First-principles data

Sr$_{2}$HoOsO$_{6}$ (No. 87) by DFT (r2SCAN) → E$_{form}$ -2.8 eV/atom
Mn$_{13}$Ge$_{2}$I$_{24}$ (No. 1) by r²SCAN+U+rVV10 → E$_{form}$ -0.7 eV/atom
TlMgF$_{3}$ (No. 194) by DFT (r2SCAN) → E$_{form}$ -3.1 eV/atom
PrPt$_{3}$ (No. 221) by DFT (r2SCAN) → E$_{form}$ -0.9 eV/atom
AsP$_{3}$S$_{6}$ (No. 7) by HSE06+D3 → E$_{form}$ -0.2 eV/atom
V7N9 (P-31m) by DFT (r2SCAN) → E$_{form}$ -1.0 eV/atom
RhAuGe$_{2}$ (No. 164) by DFT (r2SCAN) → E$_{form}$ -0.2 eV/atom
NaCu5S3 (P6322) by DFT (r2SCAN) → E$_{form}$ -0.5 eV/atom
Ga$_{7}$MoSi$_{8}$O$_{28}$ (No. 1) by DFT (r2SCAN) → E$_{form}$ -2.5 eV/atom
Na$_{2}$HgSiSe$_{4}$ (No. 82) by r²SCAN+rVV10 → E$_{form}$ -0.8 eV/atom
VPtAl (No. 216) by DFT (r2SCAN) → E$_{form}$ -0.6 eV/atom
Ga$_{16}$Al$_{15}$Si$_{2}$As$_{31}$ (No. 160) by HSEsol → E$_{form}$ -0.5 eV/atom
InSi18As6 (P1) by DFT (r2SCAN) → E$_{form}$ 0.0 eV/atom
M'-TmTaO$_{4}$ by DFT (r2SCAN) → E$_{form}$ -3.6 eV/atom
Cu$_{2}$CdGeTe$_{2}$Se$_{2}$ (No. 5) by r²SCAN+rVV10 → E$_{form}$ -0.3 eV/atom
Mn$_{3}$Co$_{2}$As$_{5}$ (No. 166) by DFT (r2SCAN) → E$_{form}$ -0.3 eV/atom
Ca$_{3}$(AsO$_{4}$)$_{2}$ (No. 167) by DFT (r2SCAN) → E$_{form}$ -2.5 eV/atom; vs expt.: Ca3(AsO4)2 (R3c): formation enthalpy -3298.7 kJ/mol (single crystal, 298 K)
LaRhPdSi2 (I-4m2) by DFT (r2SCAN) → E$_{form}$ -1.0 eV/atom
CsCl-type HfRh by DFT (r2SCAN) → E$_{form}$ -0.9 eV/atom; vs expt.: formation enthalpy -191.6 kJ/mol (experimental value quoted from Topor and Kleppa)
La$_{3}$Ge$_{2}$Si (No. 62) by DFT (r2SCAN) → E$_{form}$ -0.9 eV/atom
Li$_{3}$Ga$_{5}$N$_{6}$ (No. 8) by HSEsol → E$_{form}$ -0.6 eV/atom
MgTiN$_{2}$ (No. 62) by DFT (r2SCAN) → E$_{form}$ -1.5 eV/atom
La$_{2}$Tm$_{3}$Ru$_{2}$ (No. 15) by DFT (r2SCAN) → E$_{form}$ -0.4 eV/atom
SrIn$_{2}$GeN$_{4}$ (No. 121) by r²SCAN+rVV10 → E$_{form}$ -0.4 eV/atom
Ho$_{5}$Pt$_{3}$ (No. 130) by DFT-PBEsol → E$_{form}$ -1.0 eV/atom
Sc$_{4}$C$_{3}$ (No. 65) by r²SCAN+rVV10 → E$_{form}$ -0.5 eV/atom
Hf$_{2}$N$_{2}$Te (No. 137) by DFT (r2SCAN) → E$_{form}$ -1.7 eV/atom
La$_{3}$SbTe$_{3}$ (No. 198) by DFT-PBEsol → E$_{form}$ -1.5 eV/atom
CsBa2LaGe4 (Pmmn) by DFT (r2SCAN) → E$_{form}$ -0.6 eV/atom
Li2ScO2F (Pmmn) by DFT (r2SCAN) → E$_{form}$ -3.2 eV/atom
Sr$_{2}$MoO$_{5}$ (No. 1) by hybrid DFT (HSE06) → E$_{form}$ -2.6 eV/atom
Ga12SbAs2P9 (Cm) by r²SCAN+rVV10 → E$_{form}$ -0.4 eV/atom